DFT results

Task: estimate the DFT-LDA result for monoclinic Ir2Au2Ga3Al3 (Pm, monoclinic).
Answer: density of states within about 0.2 eV of the Fermi energy 0.212 states/eV per atom

Q: What does RPBE+D3 give for trigonal Te (P3121)?
A: The softest optical mode frequency at q = 0 (negative if unstable) is 82.18 cm-1.

Task: estimate the SevenNet-l3i5 (machine-learned potential) result for trigonal W2MoO9 (P-3m1, trigonal) (under uniaxial strain of +3% in the [0001] direction).
Answer: strain energy 6.497 meV/atom and uniaxial stress (+ tensile, − compressive) 4.956 GPa

Q: What does GGA-PBEsol give for monoclinic InGaAlAs3 (Cm, monoclinic)?
A: The volume per atom is 24 Å3/atom.

Task: estimate the PBE+U result for GdOF (Fddd).
Answer: E_form -4.1 eV/atom
Experiment gives GdOF (R-3m) a formation enthalpy of -1201 kJ/mol (powder, 298 K, oxide melt drop solution calorimetry).

Q: What does GGA-PBEsol give for GdAg2Si2 (I4/mmm)?
A: The magnetic moment is 1.4 μ_B/atom.

Task: estimate the revPBE result for a 2D slab of GeBiSbTe4 (isotropic in-plane strain of -0.5%) (remark: doubtful).
Answer: electron affinity (EA) 4.8 eV

Q: What does GGA-PBE give for Mo4Ag (Fmmm)?
A: The longest Mo–X distance (X = first-shell neighbor) is 3.284 Å.

Task: estimate the GGA-PBE result for tetragonal CaPbTi2O6 (I-42m, tetragonal) (remark: doubtful).
Answer: direction-averaged hole mass m_h (harmonic mean) 0.960 m_e

Q: What does LDA (VWN) give for hexagonal Zr2CTe (P6_3/mmc, hexagonal)?
A: The density of states within about 0.2 eV of the Fermi energy is 0.249 states/eV per atom.

Task: estimate the GGA-PBE result for W6C5 (C2/m).
Answer: ρ 15.86 g cm⁻³, mean nearest-neighbour distance 2.157 Å, lattice parameter a 5.309 Å, b lattice parameter 9.200 Å, lattice constant c 5.287 Å and angle between the a and c axes of the conventional cell 109.4 °

Q: What does r²SCAN give for AlSb (Pmmn) (+1.6% biaxial strain in the (100) plane, other dimensions held) (remark: doubtful)?
A: The density of states within about 0.2 eV of the Fermi energy is 0.529 states/eV per atom, the mean carrier speed at the Fermi energy is 7.174 10⁵ m/s, the strain energy is 5.312 meV/atom and the ⟨σ_∥⟩ (tension positive) is 2.217 GPa.

Task: estimate the TASK result for CrSnTe3 (R-3).
Answer: maximum local spin moment 3.315 μB

Q: What does optB88-vdW give for a 2D slab of ZrSSe (remark: doubtful)?
A: The ionization potential is 6.2 eV.

Q: What does HSE06@PBE give for HfGeSi4N8 (Pm) (+1.2% biaxial strain in the (001) plane)?
A: The calculated minimum vertical band gap is 4.356 eV.

Q: What does MACE-MPA-0 (machine-learned potential) give for Ti3NbCo8 (R3m) (-1.5% biaxial strain in the (11-20) plane)?
A: The volume per atom is 12 Å3/atom.

Q: What does PET-OMat-S (machine-learned potential) give for tetragonal VO2 (I4_1/amd, tetragonal)?
A: The relative energy vs. the C2/m polymorph is 33.24 meV/atom.

Q: What does GFN1-xTB (tight binding) give for omega-phase Ti (remark: without LO-TO splitting)?
A: The highest-frequency Γ mode without LO–TO splitting is 281 cm-1.

Q: What does rev-vdW-DF2 give for NbHfTe4 (P-6m2)?
A: The density of states within about 0.2 eV of the Fermi energy is 0.698 states/eV per atom.

Task: estimate the GGA-PBE result for trigonal W2N (P-3m1, trigonal).
Answer: volume per atom 12 Å3/atom

Task: estimate the PBE+D3(BJ) result for rhombohedral LiAsO2 (R-3m, rhombohedral).
Answer: C13 48.10 GPa, C33 157.1 GPa and C44 45.07 GPa

Q: What does WC give for CdHgS2 (R3m) (+1% uniaxial strain along [11-20])?
A: The strain energy is 0.363 meV/atom and the uniaxial stress (+ tensile, − compressive) is 0.498 GPa.

Q: What does PET-OMAD-S (machine-learned potential) give for tetragonal Zr4CP4 (I4/mmm, tetragonal)?
A: The Hill-averaged shear modulus G_H is 16.95 GPa, the VRH Young's modulus is 47.83 GPa, the C11 is 167.7 GPa, the C12 is 77.66 GPa, the C13 is 61.49 GPa and the C33 is 103.2 GPa.

Task: estimate the HSE06@PBE result for monoclinic KLiNb2O6 (C2, monoclinic) (+2.4% biaxial strain parallel to (001), zero out-of-plane strain).
Answer: calculated minimum vertical band gap 5.396 eV

Q: What does GGA-PBEsol give for hexagonal TiTaSi2 (P-6m2, hexagonal) (under uniaxial strain of +1.2% in the [001] direction) (remark: without LO-TO splitting)?
A: The highest-frequency Γ mode without LO–TO splitting is 416 cm-1.

Q: What does DFT-LDA give for rhombohedral RuPt (R-3m, rhombohedral)?
A: The density of states within about 0.2 eV of the Fermi energy is 1.355 states/eV per atom and the mean carrier speed at the Fermi energy is 4.530 10⁵ m/s.

Q: What does GGA-PBEsol give for cubic KGeI3 (Pm-3m, cubic) (remark: doubtful: the gap is so narrow that the bands may be inverted)?
A: The effective mass of electrons is 0.05 m_e.

Q: What does GGA-PBEsol give for ZrMoN2 (R-3m) (+1.5% biaxial strain in the (0001) plane)?
A: The lattice strain Δd/d_0 of the (0001) planes is -1.652 %.

Task: estimate the rVV10 result for monoclinic Ge4NF4Cl (Cm, monoclinic) (remark: without LO-TO splitting).
Answer: highest-frequency Γ mode without LO–TO splitting 685 cm-1

Task: estimate the GGA-PBE result for LaAlO3 (Imma).
Answer: calculated minimum vertical band gap 3.781 eV
Experimentally, LaAlO3 (perovskite, R-3c) has a band gap of 5.6 eV.

Q: What does GGA-PBEsol give for monoclinic NaVO2 (C2/m, monoclinic)?
A: The lattice parameter a is 5.074 Å, the b lattice parameter is 2.906 Å, the lattice constant c is 5.700 Å, the ρ is 4.393 g cm⁻³, the mean nearest-neighbour distance is 2.087 Å and the angle between the a and c axes of the conventional cell is 107.7 °.
In experiments on it, a = 5.176, b = 3.008, c = 5.634 Å (powder, 91.5 K, diffraction, on the paper's own axes).

Task: estimate the GGA-PBE result for tetragonal AgPb3 (I4/mmm, tetragonal) (biaxial ε_∥ = -1.5%, (100) plane).
Answer: density of states within about 0.2 eV of the Fermi energy 0.433 states/eV per atom, mean carrier speed at the Fermi energy 9.384 10⁵ m/s, strain energy 1.272 meV/atom and ⟨σ_∥⟩ (tension positive) -0.434 GPa